Computed values

Q: What does GW (G0W0@PBE) give for the yttrium niobium oxide YNbO4 (space group No. 4)?
A: The calculated electronic band gap is 4.37 eV.
When YNbO4 (C2/c) is measured, the band gap is 4.1 eV (powder, absorption edge and luminescence excitation).

Task: estimate the HSE06 result for a freestanding sheet of molybdenum telluride MoTe2 (two monolayers in the same orientation, tellurium above tellurium).
Answer: calculated minimum direct energy gap 1.611 eV